Computed values

| Compound | Symmetry | Case | Functional | Remark | Calculated bandgap energy [eV] | experimental value |
|---|---|---|---|---|---|---|
| CdI2-type FeI2 | - | +3% biaxial strain parallel to (0001), zero out-of-plane strain | rev-vdW-DF2 | - | 0.00 | - |
| SrCaMn2Bi4 | P4mm | under uniaxial strain of +2.4% in the [100] direction, other dimensions fixed | PBEsol | not the ground state | 0.00 | - |
| CuCrO2 | C2/m | - | HSE03 | - | 3.04 | CuCrO2 (R-3m): band gap = 3.2 eV |
| SrTiO3 | P4mm | - | optB86b-vdW | - | 1.84 | SrTiO3 (cubic perovskite): band gap = 3.3 eV (stated as direct at zone centre) |
| Ag2H6SeSO10 | P1 | - | PBE0@PBE | - | 4.41 | - |
| ZnTe | - | biaxially strained by +2% in the (001) plane | PBEsol | - | 1.08 | unstrained ZnTe (zincblende, F-43m): band gap = 2.28 eV (300 K) |
| sillimanite (Al2SiO5) | - | +3% biaxial strain parallel to (100), zero out-of-plane strain | PBEsol | - | 4.47 | unstrained Al2SiO5 (Pnma): band gap = 9.1 eV (single crystal, XPS valence edge plus core-level electron energy loss onset) |
| PtSeTe | P3m1 | under 1 GPa | rVV10 | - | 0.00 | - |